Calculated properties

TaTiNbN₃ [I4mm]
functional: PBEsol
remark: without LO-TO splitting
highest optical phonon frequency at Γ: 618 cm-1

w-BN
functional: PBEsol
remark: without LO-TO splitting
highest optical phonon frequency at Γ: 1117 cm-1
experiment: BN (hexagonal, AA' stacking, P63/mmc): highest zone-centre phonon 1366 cm⁻¹ (Raman spectroscopy)

ZrSiC₂ [R3m]
functional: PBEsol
remark: without LO-TO splitting
highest optical phonon frequency at Γ: 765 cm-1

CsCl-type TiRu, under 3 GPa
functional: PBEsol
remark: without LO-TO splitting
highest optical phonon frequency at Γ: 238 cm-1